DFT results

r2SCAN, Reuss's bound, as under hydrostatic pressure predicts that 2H-tin disulfide (P-3m1) has a K0 of 12 GPa. When it is measured, the bulk modulus is 27.9 GPa.
GGA-PBE gives YbCd6 (I23) an E_form of -0.19 eV atom⁻¹.
revTPSS gives rock-salt niobium carbide a K0 of 313 GPa. As measured, it has a bulk modulus of 296 GPa.
optB86b-vdW predicts that EuCdGeSe4 (Ama2) (remark: in its own antiferromagnetic order) has a magnetic moment of 0.00 μ_B/atom.
r2SCAN0 predicts that antifluorite magnesium plumbide (on the r2SCAN structure) has a calculated smallest valence-to-conduction band separation at the same k-point of 1.48 eV.
MS2 gives Cs3As (P63cm) a unit-cell edge length a of 10.808 Å and a c-axis lattice parameter of 11.217 Å. In the lab, it shows a = 10.783, c = 11.147 Å (293 K, diffraction).
r2SCAN+D3 predicts that LiCu3TiS4 (P-43m) has a calculated energy gap of 1.73 eV. Measurements on it find a band gap of 2.23 eV (powder, diffuse reflectance).
rev-vdW-DF2 gives CaZn2 (Imma) a stiffness matrix element C33 of 70.6 GPa, a stiffness matrix element C44 of 22.2 GPa and a stiffness matrix element C66 of 16.4 GPa.
vdW-DF3-opt2 predicts that WTe2 (Pmn21) has a μ_spin(W) of 0.00 μ_B.
vdW-DF-cx predicts that cubic gallium antimonide has an isotropic modulus of rigidity of 30.0 GPa, an effective isotropic Young modulus Y of 74.9 GPa, a Poisson's ratio (polycrystalline average) of 0.250, a stiffness matrix element C11 of 77.7 GPa, a stiffness matrix element C12 of 36.1 GPa and a stiffness matrix element C13 of 36.1 GPa. In the lab, it shows a shear modulus of 34 GPa (polycrystal, 298 K), a Young's modulus of 88 GPa (zincblende, isotropic polycrystal average), a Poisson's ratio of 0.3 (sphalerite), a C11 of 88.5 GPa (cubic, 298 K) and a C12 of 40.4 GPa (cubic, 298 K).
r2SCAN, harmonic predicts that hcp zinc (remark: without LO-TO splitting) has a highest Γ-point phonon frequency of 151 cm-1. In experiments on Zn (P63/mmc), the highest zone-centre phonon is 4.57 THz, or 152 cm⁻¹ (hcp, 80 K, Γ3+ mode).
SCAN predicts that YAl2 (Fd-3m) has an E_form of -0.57 eV atom⁻¹. In experiments on YAl2 (Fd-3m), the formation enthalpy is -0.554 eV per atom (give or take 0.026, at 298 K, by high-temperature Calvet calorimetry).
r2SCAN0 gives cesium silver bismuth bromide (Fm-3m) an E_form of -1.36 eV atom⁻¹.
DFT-LDA predicts that rock-salt TmTe (Fm-3m) (4f electrons in the valence) has an isotropic modulus of rigidity of 35.2 GPa, an effective isotropic Young modulus Y of 85.9 GPa, a Poisson's ratio (polycrystalline average) of 0.220, a stiffness matrix element C11 of 143 GPa, a stiffness matrix element C12 of 5.0 GPa and a stiffness matrix element C13 of 5.0 GPa. Experimentally, TmTe (Fm-3m) has a C11 of 102 GPa and a C12 of 6 GPa.
GLLB-SC gives periclase (magnesium oxide) (on the r2SCAN structure) a calculated energy gap of 8.32 eV. Measurements on it find a band gap of 7.8 eV (direct).
rVV10 gives gray As (R-3m) an average volume per atom of 23.8 Å³ per atom. Measurements on it find a volume of 21.30 Å³/atom (4 K, diffraction).
HSEsol predicts that CoGa3 (P42/mnm) has a unit-cell edge length a of 6.130 Å and a c-axis lattice parameter of 6.294 Å. As measured, it has a = 6.242, c = 6.441 Å (powder X-ray diffraction with Si internal standard).
rVV10 predicts that iron disilicide (Cmce) has a magnetic moment of 0.00 μ_B/atom.
vdW-DF3-opt2 predicts that coloradoite (mercury telluride) has an isotropic modulus of rigidity of 12.0 GPa, an effective isotropic Young modulus Y of 32.7 GPa, a Poisson's ratio (polycrystalline average) of 0.358, a stiffness matrix element C11 of 47.1 GPa, a stiffness matrix element C12 of 34.0 GPa and a stiffness matrix element C13 of 34.0 GPa. In the lab, it shows a shear modulus of 14.7 GPa, a Young's modulus of 39.4 GPa (290 K, Hill average from single-crystal stiffnesses), a Poisson's ratio of 0.344 (isotropic average of measured elastic constants), a C11 of 53.6 GPa (zinc blende, 300 K) and a C12 of 38.1 GPa (zincblende, 290 K).
r2SCAN0 gives RbOs2O6 (Fd-3m) an E_form of -1.21 eV atom⁻¹.
BLYP gives skutterudite CeOs4P12 an E_form of -0.52 eV atom⁻¹.
MS2 gives C11b tungsten disilicide an isotropic modulus of rigidity of 202 GPa, an effective isotropic Young modulus Y of 471 GPa, a Poisson's ratio (polycrystalline average) of 0.166, a stiffness matrix element C11 of 446 GPa, a stiffness matrix element C12 of 128 GPa and a stiffness matrix element C13 of 98.8 GPa. As measured, it has a shear modulus of 204 GPa, a Young's modulus of 467.9 GPa, a Poisson's ratio of 0.14, a C11 of 442.8 GPa, a C12 of 121.7 GPa and a C13 of 81 GPa.
BEEF-vdW predicts that fcc calcium (Fm-3m) has a K0 of 16 GPa. In the lab, it shows a bulk modulus of 17.6 GPa.
optB88-vdW predicts that cesium metavanadate (Pbcm) has a unit-cell edge length a of 5.417 Å, a unit-cell parameter b of 12.151 Å and a c-axis lattice parameter of 5.807 Å. Measurements on it find a = 5.393, b = 12.249, c = 5.786 Å (diffraction, on the paper's own axes).
optB86b-vdW predicts that cesium triborate (P212121) has an E_form of -2.54 eV atom⁻¹.
GGA-PBEsol predicts that carobbiite (potassium fluoride) has an average volume per atom of 18.6 Å³ per atom. In the lab, it shows a volume of 19.11 Å³/atom (diffraction).
vdW-DF3-opt2 gives EuSe2 (I4/mcm) a unit-cell edge length a of 6.318 Å and a c-axis lattice parameter of 7.556 Å. When it is measured, a = 6.396, c = 7.859 Å (tetragonal, single crystal, 273 K, single-crystal X-ray diffraction).
HISS gives CaV2O6 (C2/m) (on the r2SCAN structure) a calculated smallest valence-to-conduction band separation at the same k-point of 5.31 eV.
r2SCANh gives perovskite KZnF3 (Pm-3m) an E_form of -2.88 eV atom⁻¹.
AM05 gives Fe2MnGa (Fm-3m) an E_form of -0.11 eV atom⁻¹.
LAK gives BiCdO2Cl (P21/m) an E_form of -1.47 eV atom⁻¹.
SCAN predicts that lithium tetraborate (I41cd) has an E_form of -2.62 eV atom⁻¹. In experiments on Li2B4O7 (I41cd), the formation enthalpy is -3377 kJ/mol (tetragonal).